Computed values

We ran HSE06 hybrid DFT on KCa13Sb7 (space group #129) and found that its calculated band gap is 0.3 eV. We ran HSE06 hybrid DFT on CsKIn2F6 (space group #8) and found that its calculated band gap is 4.0 eV. When Pb2TaF9 (space group #198) is calculated with HSE06 hybrid DFT, the calculated band gap is 5.3 eV. When BiRhO3 (space group #87) is calculated with HSE06 hybrid DFT, the calculated band gap is 1.2 eV. Measurements on BiRhO3 (Pnma) find a band gap of 1.3 eV (powder, diffuse reflectance).